Formula & Space group & measured & Method & Remark & Result \\
\hline
C15 Rh$_2$Gd & - & - & PET-OMATPES (a learned potential that was trained on r2SCAN), at its own relaxed structure and not DFT's & - & atomic volume 17.8 Å3/atom \\
spinel Cr$_2$CdO$_4$ & Fd-3m & - & HSEsol & - & ΔE$_f$ -2.11 eV per atom \\
Sn$_2$BaS$_5$ & Pccn & volume 25.21 Å³/atom (293 K, diffraction) & PBEsol & - & atomic volume 24.9 Å3/atom \\
benitoite-type TiBaSi$_3$O$_9$ & - & - & r2SCAN+D4 & - & ΔE$_f$ -3.24 eV per atom \\
rock-salt HfC & Fm-3m & bulk modulus 242 GPa (room-temperature experiment of Brown et al. 1966) & OFR2 & - & bulk modulus K 249 GPa \\
Nd4InSbS9 & P43212 & Nd4InSbS9 (tetragonal): band gap 2.12 eV & r2SCANh & 4f levels left out & calculated band gap 3.18 eV \\
CoP & Pnma & a = 5.6 Å (oP8, on the paper's own axes) & vdW-DF2 & - & unit-cell parameter a 5.198 Å; lattice parameter b 3.405 Å; unit-cell parameter c 5.788 Å \\
Cr$_2$HgS$_4$ & Fd-3m & - & revPBE & the same as without the splitting, since it is a metal in revPBE & highest Γ phonon frequency (with NAC) 349 1/cm \\